Calculated properties

CsMg4Bi3 in Cmcm | r2SCAN+rVV10 | net magnetic moment μ 0.00 μB per atom
gold(III) chloride in No. 14 | r2SCAN+rVV10 | formation energy per atom -0.46 eV atom⁻¹ [experiment: formation enthalpy = -118.4 kJ/mol (298 K)]
Li4Ca3V2N6 in C2/m | DFT-r2SCAN | net magnetic moment μ 0.00 μB per atom
FeSbTe in No. 14 | DFT-r2SCAN | maximum on-site magnetic moment 1.51 μB | net magnetization 0.00 T | Fermi-level spin polarization magnitude 0.0 % | FM stabilisation energy against the most favourable competing order -108 meV per magnetic atom
RbCo2F7 in No. 38 | r2SCAN+U | computed energy band gap 1.92 eV
RbLi2As in No. 59 | DFT-HSE06 | computed minimum direct band gap 1.24 eV
Pd9Al in No. 65 | DFT-PBE | net magnetic moment μ 0.00 μB per atom
sodium peroxide in No. 189 | DFT-r2SCAN | crystallographic density Dx 2.67 g/cm³ | atomisation energy per atom 3.16 eV atom⁻¹ [experiment: density = 2.6 g/cm³ (hexagonal)]
LiPt2NbS6 in No. 156 | r2SCAN+rVV10 | formation energy per atom -0.80 eV atom⁻¹
Li3Fe2O5 in No. 12 | r2SCAN+U | formation energy per atom -1.89 eV atom⁻¹
magnesium nitride chloride in No. 156 | DFT-r2SCAN | net magnetic moment μ 0.00 μB per atom
LaNi4F12 in No. 204 | DFT-r2SCAN | crystallographic density Dx 4.49 g/cm³ | E_compound − E_competing phases 57 meV per atom | atomisation energy per atom 4.60 eV atom⁻¹ | density of states at the Fermi energy 1.20 per eV per atom
TiP2S6 in No. 146 | DFT-r2SCAN | formation energy per atom -0.68 eV atom⁻¹
Rb2PdAu2(CN)4 in P-1 | r2SCANh | formation energy per atom 0.02 eV atom⁻¹
Th2Ni7 in R-3m | DFT-r2SCAN (remark: the magnetic order is undecided) | net magnetic moment μ 0.08 μB per atom
alpha-technetium trichloride | r2SCAN+rVV10 | net magnetic moment μ 0.00 μB per atom
CsFeZnP2 in No. 14 | DFT-PBE | volume per atom 23.3 Å^3/atom
C3NCl in No. 11 | r2SCAN+D4 | volume per atom 17.5 Å^3/atom
FeOCl in Pmn21 | r2SCAN+U | net magnetic moment μ 0.00 μB per atom
molybdenum pentoxide in No. 15 | DFT-HSE06 | formation energy per atom -1.87 eV atom⁻¹
CsFeTiO4 in R-3m | r2SCAN+U | net magnetic moment μ 0.00 μB per atom
iron(III) oxide in No. 206 | r2SCAN+U | maximum on-site magnetic moment 3.97 μB | net magnetization 0.00 T | FM stabilisation energy against the most favourable competing order -126 meV per magnetic atom [experiment: ordered moment = 4.02 μB (for Fe, 10 K, neutron powder diffraction); Fe2O3 (cubic spinel, Fd-3m): saturation magnetisation = 0.503 T (approximate, acicular particles)]
cesium tetrachloroaluminate in No. 82 | r2SCAN+rVV10 | net magnetic moment μ 0.00 μB per atom
KLiCoO2 in No. 14 | DFT-r2SCAN | crystallographic density Dx 3.44 g/cm³ | E_compound − E_competing phases 75 meV per atom | atomisation energy per atom 4.05 eV atom⁻¹
Zn4B6O13 in No. 217 | DFT-r2SCAN | volume per atom 9.0 Å^3/atom [experiment: volume = 9.10 Å³/atom (diffraction)]
Cu2O(SeO4) in No. 12 | DFT-r2SCAN | crystallographic density Dx 4.70 g/cm³ | E_compound − E_competing phases 15 meV per atom | atomisation energy per atom 3.76 eV atom⁻¹
Li2FeO3 in No. 43 | r2SCAN+U | formation energy per atom -1.86 eV atom⁻¹
GeAs2S5 in No. 4 | DFT-HSE06 | computed energy band gap 3.26 eV
ZrIrGa2 in No. 63 | DFT-r2SCAN | formation energy per atom -0.77 eV atom⁻¹
SrAgSb in No. 194, spin polarization neglected | DFT-r2SCAN | volume per atom 28.6 Å^3/atom [experiment: SrAgSb (P63/mmc): volume = 27.93 Å³/atom (diffraction)]
NiTi3S6 in No. 148 | DFT-r2SCAN | net magnetic moment μ 0.03 μB per atom
NaLiMn3S4 in No. 111 | DFT-r2SCAN | crystallographic density Dx 2.72 g/cm³ | E_compound − E_competing phases 20 meV per atom | atomisation energy per atom 3.90 eV atom⁻¹